Computed values

Mn₄GaAlC₂ (P6̄m2, #187)
functional: MACE-MPA-0 (machine-learned potential)
Voigt–Reuss–Hill shear modulus: 83.75 GPa
E_Hill: 204.9 GPa
C11: 254.1 GPa
C12: 63.92 GPa
C13: 68.84 GPa
C33: 203.3 GPa

B₂NP (P6̄m2, #187)
functional: rev-vdW-DF2
Voigt–Reuss–Hill shear modulus: 45.45 GPa
E_Hill: 117.2 GPa
C11: 440.1 GPa
C12: 228.8 GPa
C13: 3.16 GPa

Hf₂Zr₂TiN₅ (I4mm, #107)
functional: PET-OMAD-S (machine-learned potential)
Voigt–Reuss–Hill shear modulus: 143.8 GPa
E_Hill: 361.3 GPa
C11: 430.6 GPa
C12: 211.8 GPa
C13: 100.8 GPa
C33: 531.7 GPa

CrFePt2 (P4/mmm)
functional: PET-OMat-S (machine-learned potential)
Voigt–Reuss–Hill shear modulus: 138.6 GPa
E_Hill: 324.8 GPa
C11: 270.2 GPa
C12: 72.72 GPa
C13: 118.1 GPa
C33: 354.2 GPa

AgIn3As2Se2 (P-4m2)
functional: PET-OMAD-S (machine-learned potential)
Voigt–Reuss–Hill shear modulus: 19.25 GPa
E_Hill: 51.46 GPa
C11: 84.61 GPa
C12: 29.48 GPa
C13: 44.12 GPa
C33: 66.92 GPa

LaInGe (P-6m2)
functional: PET-OMat-S (machine-learned potential)
Voigt–Reuss–Hill shear modulus: 22.59 GPa
E_Hill: 59.88 GPa
C11: 85.85 GPa
C12: 60.96 GPa
C13: 37.55 GPa
C33: 77.81 GPa

MnNiF₄ (Cmmm, #65)
functional: PET-OMat-S (machine-learned potential)
Voigt–Reuss–Hill shear modulus: 34.77 GPa
E_Hill: 92.86 GPa

HfGeN₂ (P4/mmm, #123)
functional: MACE-MPA-0 (machine-learned potential)
Voigt–Reuss–Hill shear modulus: 51.61 GPa
E_Hill: 140.1 GPa
C11: 326.9 GPa
C12: 91.59 GPa
C13: 96.47 GPa
C33: 255.9 GPa

Ni2GeSi (P21)
functional: PET-OMat-S (machine-learned potential)
Voigt–Reuss–Hill shear modulus: 32.65 GPa
E_Hill: 91.07 GPa
Poisson's ratio (Voigt–Reuss–Hill average): 0.395
longitudinal wave velocity of the polycrystalline aggregate: 5.053 km/s
aggregate shear-wave velocity V_S: 2.109 km/s
Debye temperature Θ_D from the average sound velocity: 307.4 K

CdS (P6₃mc, #186), lattice parameters set to CdSe values
functional: BLYP
Voigt–Reuss–Hill shear modulus: 16.84 GPa
E_Hill: 40.75 GPa
C11: 47.80 GPa
C12: 13.35 GPa
C13: 9.40 GPa
measured: unstrained CdS (B4 (α-ZnS type), P63mc): C13 45.67 GPa (300 K); unstrained CdS (P63mc): C11 90.7 GPa; unstrained CdS (greenockite, P63mc): C12 55.4 GPa (single crystal); unstrained CdS (hexagonal, P63mc): shear modulus 15 GPa (polycrystal, 293 K), Young's modulus 42 GPa (293 K, polycrystal average from single-crystal data)

antifluorite K2O (Fm-3m)
functional: GGA-PBE
Voigt–Reuss–Hill shear modulus: 15.33 GPa
E_Hill: 39.94 GPa
C11: 73.25 GPa
C12: 14.01 GPa
C44: 9.54 GPa

Cu2FeH6 (Fm-3m)
functional: GGA-PBE
Voigt–Reuss–Hill shear modulus: 12.06 GPa
E_Hill: 34.91 GPa
Poisson's ratio (Voigt–Reuss–Hill average): 0.448
longitudinal wave velocity of the polycrystalline aggregate: 4.798 km/s
aggregate shear-wave velocity V_S: 1.474 km/s
Debye temperature Θ_D from the average sound velocity: 270.9 K

Sc2AlN3 (P-3m1)
functional: GGA-PBE
Voigt–Reuss–Hill shear modulus: 143.9 GPa
E_Hill: 351.8 GPa
C11: 423.8 GPa
C12: 120.2 GPa
C13: 87.20 GPa

AuAg₃Sn₄ (P2/m, #10)
functional: PET-OMAD-S (machine-learned potential)
Voigt–Reuss–Hill shear modulus: 17.51 GPa
E_Hill: 48.51 GPa
Poisson's ratio (Voigt–Reuss–Hill average): 0.385
longitudinal wave velocity of the polycrystalline aggregate: 3.195 km/s
aggregate shear-wave velocity V_S: 1.381 km/s
Debye temperature Θ_D from the average sound velocity: 164.5 K

Zn₂SnSiO₆ (R3, #146)
functional: MACE-MPA-0 (machine-learned potential)
Voigt–Reuss–Hill shear modulus: 97.13 GPa
E_Hill: 251.3 GPa
C11: 371.2 GPa
C12: 156.7 GPa
C13: 124.2 GPa
C33: 292.4 GPa

NbMo2 (I4/mmm)
functional: SevenNet-0 (machine-learned potential)
Voigt–Reuss–Hill shear modulus: 34.27 GPa
E_Hill: 97.79 GPa
C11: 280.9 GPa
C12: 217.6 GPa
C13: 193.4 GPa
C33: 249.4 GPa